Computed values

Crystal  Symmetry  System  Theory  Remark  Result  experiment
Sr3Ga2P4  C2/c  -  DFT (r2SCAN)  -  mass per unit volume 3.89 g/cc; energy relative to competing phases -13 meV atom⁻¹; cohesive energy per atom 3.79 eV per atom  density 3.931 g/cm³ (monoclinic, single crystal, 200 K, X-ray density)
AuPd7Ge  Imm2, No. 44  -  DFT (PBEsol)  -  shear modulus 33 GPa; E 92 GPa  -
SrAuHg4  P-6  -  r2SCAN, from the Fermi surface  -  average unscreened plasma frequency 3.59 eV  -
InCd3KTe5  P213, No. 198  -  hybrid DFT (HSE06)  -  theoretical band gap 2.41 eV  -
BaBi3  C2/m  -  r2SCAN+rVV10  -  E_f -0.59 eV per atom  -
Ac2OTe4  Amm2, No. 38  -  DFT (r2SCAN)  -  lowest plasma energy ħω_p over all polarisations 0.01 eV; ωp,mid/ωp,max (principal values) 1; solar-weighted absorptance of a planar surface 41 %; daylight transmittance at a film thickness of 10 nm 87 %; localised surface plasmon Q factor (−ε1/ε2) for 633 nm light 1.80; optical reflectivity at a wavelength of 633 nm 66 %  -
(001) GeSi4C5 surface  I-4, No. 82  -  DFT (r2SCAN)  may be polar  surface energy σ 3.39 J m-2  -
(001) SnPd3Mg6 surface  Cmmm, No. 65  -  DFT (r2SCAN)  -  surface energy σ 0.93 J m-2  -
FeTeO3  Pnma, No. 62  -  r2SCAN+U  -  E_f -1.32 eV per atom  -
Mg3SiB2O12C2  C2, No. 5  -  r2SCAN+rVV10  -  mean atomic volume 9.0 Å³/atom  -
Al2Be3Y3Si  P-62m, No. 189  -  DFT (r2SCAN)  -  mean atomic volume 18.8 Å³/atom  -
Ta7Cu3O19  P63/mcm, No. 193  -  r2SCAN+U  -  highest zone-centre vibrational wavenumber excluding the longitudinal-optical (LO) shift 998 1/cm; strength of the most intense infrared absorption line normalised to the summed strength of all lines 19 %; band strength A of the most intense infrared absorption 8743 km/mol per formula unit; summed intensity of all IR-active modes per unit volume 135.72 km/mol per Å³  -
Cd7HgTe8  F-43m, No. 216  -  AMSET without the carriers' screening of phonons (r2SCAN's bands fitted to HSE06's, with spin-orbit coupling)  -  μh (AMSET, 600 K) 22 cm² V⁻¹ s⁻¹; AMSET power factor S²σ at optimal hole doping at 600 K 10.5 μW/(cm K²); AMSET thermopower at 600 K for 10¹⁹ cm⁻³ hole doping 368 μV K⁻¹; dimensionless figure of merit at 600 K, optimized over hole concentration, for an assumed phonon thermal conductivity 0.44; second-best-axis μp at 600 K computed with AMSET 22 cm² V⁻¹ s⁻¹; inverse hole lifetime due to polar phonons in the impurity-free crystal at 600 K 135.7 per ps  -
CaCoGe  P4/nmm  double counting: fixed, bands: r2scan, kelvin: 600, wavelength: 5000  r2SCAN+DMFT at 600 K with a fixed double counting  -  PM-phase bandgap Eg in the DMFT calculation of optical spectra 0.0 eV; 5000 nm optical reflectivity within DMFT 86 %; absorption coefficient at a wavelength of 5000 nm from dynamical mean-field theory 26.7 per μm; ∫σ_DMFT(ω)dω/∫σ_band(ω)dω for ħω below 0.5 eV 89 %; share of incident solar energy absorbed by a flat surface in DMFT 52 %; T_vis of a 10 nm metal film from DMFT 40 %  -
(11-2) TiSi5O12 surface  C2, No. 5  -  DFT (r2SCAN)  -  surface energy σ 1.39 J m-2  -
MnNi2S3  R3m, No. 160  -  Meep, on r2SCAN with the gap of HSE06  -  WGP extinction ratio at 193 nm 37.2 dB; wire-grid transmittance T at λ = 193 nm 26 %  -
SnTe  Pnma  temperature: 300, bands: hse06, carriers: holes, doping: 19  AMSET without the carriers' screening of phonons (r2SCAN's bands fitted to HSE06's, with spin-orbit coupling)  -  μh (AMSET, 300 K) 242 cm² V⁻¹ s⁻¹; second-best-axis μp at 300 K computed with AMSET 315 cm² V⁻¹ s⁻¹; ratio of POP to total scattering rate for holes in the pristine crystal at T = 300 K 97 %; inverse hole lifetime due to polar phonons in the impurity-free crystal at 300 K 29.3 per ps; hole mobility at p = 10¹⁹ cm⁻³ and 300 K (AMSET) 198 cm² V⁻¹ s⁻¹; p-type conductivity at p = 10¹⁹ cm⁻³ and 300 K (AMSET) 318 S/cm  SnTe (Fm-3m): hole mobility 94.3 cm²/(V s) (polycrystal, 2.7e+20 carriers per cm³, 295 K, Hall mobility, Hall effect)
MgH2Te2  P-3m1, No. 164  -  an independent-particle absorption spectrum (r2SCAN+rVV10, shifted to HSE06's gap)  -  theoretical energy of the absorption threshold above the fundamental gap 0.20 eV; birefringence (λ = 589 nm) 0.035; refractive index at 589 nm 2.42  -
CsBa2Pd2Si15  I-4  -  DFT (r2SCAN)  -  E_f -0.23 eV per atom  -
TeO2 (tellurium dioxide)  Fdd2, No. 43  -  HSE06, of the electrons alone, at long wavelengths  -  optical anisotropy Δn 0.425; refr. index 2.011  TeO2 (P41212): refractive index 2.27 (at 633 nm); TeO2 (tellurite, Pbca): size of the birefringence 0.35 (single crystal, at 671 nm)
Ni2Fe  I41/amd, No. 141  -  DFT (PBEsol)  -  average phonon-limited current spin polarization 96 %; largest phonon-limited transport spin polarisation along any direction 98 %; absolute value of the average spin polarisation of the phonon-limited current 96 %; minimum eigenvalue of the electron-phonon resistivity tensor ρe-ph at 300 K 2.31 micro-ohm cm  -
CaWO4  Cmcm  -  r2SCAN0  -  theoretical band gap 7.33 eV  -
(331) Na6O5PCl surface  F-43m, No. 216  -  r2SCAN+rVV10  -  surface energy σ 0.63 J m-2  -
Cd3Na2Si3O10  C2/c, No. 15  -  DFT (r2SCAN)  -  E_f -2.33 eV per atom  -
PdGeSe  Pca21  -  r2SCAN+rVV10  -  shear modulus 58 GPa; E 148 GPa  -
BeNi4Si  C2/m, No. 12  -  DFT (r2SCAN)  -  mass per unit volume 7.57 g/cc; energy relative to competing phases 70 meV atom⁻¹; cohesive energy per atom 4.89 eV per atom; Fermi-level density of states 0.46 per eV per atom  -
HfZrO4 (HZO)  Pmma, No. 51  -  hybrid DFT (HSE06)  -  theoretical band gap 5.66 eV  -
Al3CrZr24N32  I4/mmm  (001) surface  DFT (r2SCAN)  -  surface energy σ 1.42 J m-2  -
(112) Cr2Zr surface  I41/amd, No. 141  -  DFT (r2SCAN)  -  surface energy σ 1.93 J m-2  -
alpha-tin selenide  Pnma, No. 62  -  hybrid DFT (HSE06)  -  theoretical direct gap Eg^dir 1.30 eV  smallest direct gap 1.05 eV (orthorhombic layered Pmcn, 300 K, polarised white-light reflection/transmission)
AlZr3N2  P63/mmc  -  DFT (r2SCAN)  -  compression modulus 177 GPa  -
Mo2Si2O7  C2/m  -  r2SCAN+U  -  shear modulus 73 GPa; E 194 GPa  -